DFT results

DFT-PBE run on wurtzite lithium chloride finished: static dielectric constant = 4.8; vs expt.: LiCl (Fm-3m): static permittivity 11.05 (static)
rev-vdW-DF2 run on PbZnSe₂ (P6̄m2) finished: computed band gap = 0.15 eV
SCAN run on Pb₂LaTaO₆ (P4/mmm) finished: computed band gap = 0.17 eV
AM05 run on WMo₄As₃P₂ (Cm) finished: density of states within about 0.2 eV of the Fermi level = 0.455 states/eV per atom
DFT-PBEsol run on δ′-NbN (P63/mmc), started as NiAs type finished: formation energy = -1.22 eV/atom; vs expt.: NbN (hexagonal): formation enthalpy -56.8 kcal/mol
r2SCAN+D3(BJ) run on H₄SnN₂F₂ (C2/m), applied [001]–[010] shear of +1.5% (remark: doubtful) finished: hole mass (harmonic mean over directions) = 0.981 m_e
PBE+D3(BJ) run on SnPtS₄ (P2/m) finished: density = 6.105 g/cm³, mean distance to the nearest neighbour = 2.428 Å, lattice constant a = 5.301 Å, lattice constant b = 3.628 Å, lattice constant c = 6.251 Å, β of the conventional cell = 90.77 °
DFT-PBE run on TaCuS₂ (P6₃mc), (0001) plane strained biaxially by +1.5% finished: lattice constant a = 3.426 Å, lattice constant c = 13.20 Å, density = 7.634 g/cm³, mean distance to the nearest neighbour = 2.319 Å, shortest distance from S to its first shell of neighbours = 2.211 Å, longest distance from S to its first shell of neighbours = 2.537 Å
r2SCAN+rVV10 run on cubic diamond (carbon) finished: bulk modulus = 457 GPa; vs expt.: bulk modulus 442 GPa (diamond)
DFT (r2SCAN) run on Cu (copper) finished: density of states within about 0.2 eV of the Fermi level = 0.276 states/eV per atom, mean Fermi velocity = 11.78 10⁵ m/s
DFT (LDA) run on cubic SrTiO3 (Pm-3m), +1.5% biaxial strain in the (001) plane finished: computed smallest direct gap = 2.109 eV; vs expt.: unstrained SrTiO3 (perovskite, Pm-3m): smallest direct gap 3.75 eV (ellipsometry)
DFT-PBEsol run on HfZrGa₆ (I4mm) finished: density of states within about 0.2 eV of the Fermi level = 0.235 states/eV per atom